First-principles data

[HSE06@PBE] monoclinic In3AlP4 (Cm), -2.4% [001] uniaxial strain: calculated bandgap = 1.79 eV [observed: In3AlP4 (alloy, P63mc): band gap = 2.05 eV (nanostructure, 300 K, cathodoluminescence)]
[r²SCAN] tetragonal Tb2BiO2 (I4/mmm): calculated bandgap = 0.00 eV
[GGA-PBE] orthorhombic BaTaInSi2 (Cmmm): mean density of states in a window of roughly ±0.2 eV centred on EF = 0.710 states/eV per atom
[HSEsol] C3Si2 (R3m): calculated bandgap = 1.06 eV